| Compound | Symmetry | Functional | Atomic volume [Å³ per atom] | expt. |
|---|---|---|---|---|
| GaCoLa4 | C2/c, No. 15 | DFT-r2SCAN | 29.4 | - |
| Al3PdTi6 | P21/m, No. 11 | DFT-r2SCAN | 16.2 | - |
| LiCsN2H4S2O6 | P-1, No. 2 | DFT-r2SCAN | 12.7 | volume 12.56 Å³/atom (diffraction) |
| CoCaSi3 | Cmmm, No. 65 | DFT-r2SCAN | 16.6 | - |
| Ir2RhNi2 | P-3m1, No. 164 | DFT-r2SCAN | 12.9 | - |
| GaLa2As | Cmcm, No. 63 | r²SCAN+rVV10 | 29.3 | - |
| Ni6(P3O10)(P2O7)2 | P21/m | r²SCAN+U | 11.2 | - |
| Zn2MgBa2 | C2/c, No. 15 | DFT-r2SCAN | 32.6 | - |
| CoAl2 | P-62m | DFT-r2SCAN | 12.8 | - |
| LiCoBO3 | P-1 | r²SCAN+U | 9.7 | - |
| IrDySi | Pnma, No. 62 | DFT-r2SCAN | 17.8 | volume 17.72 Å³/atom (diffraction) |
| Ir4Ti4Zr5 | I4/m, No. 87 | DFT-r2SCAN | 18.8 | - |
| ZnCuPt | Imm2, No. 44 | DFT-r2SCAN | 13.5 | - |
| Sc4Rh3Pd | R-3m | DFT-r2SCAN | 16.9 | - |
| K4Na2SbAs | P-6m2 | r²SCAN+rVV10 | 34.3 | - |
| Zn16AgLa2 | R3m, No. 160 | DFT-r2SCAN | 16.5 | - |
| SrMnN2 | P21/c | DFT-r2SCAN | 14.4 | - |
| Mg14ZnIn | P4/mmm | DFT-r2SCAN | 21.9 | - |
| KVO2(SeO4)·H2O | P21/c, No. 14 | DFT-r2SCAN | 12.4 | - |
| NaRbSeO4 | P63, No. 173 | DFT-r2SCAN | 18.9 | - |
| AuCeSiH | P-3m1, No. 164 | DFT-r2SCAN | 16.9 | - |
| La3Mg3Pt2Au | P-62m | DFT-r2SCAN | 24.0 | - |
| Bi2S2BrCl | Pmm2, No. 25 | r²SCAN+rVV10 | 29.0 | - |
| Cu8SeS5 | F-43m, No. 216 | DFT-r2SCAN | 16.6 | - |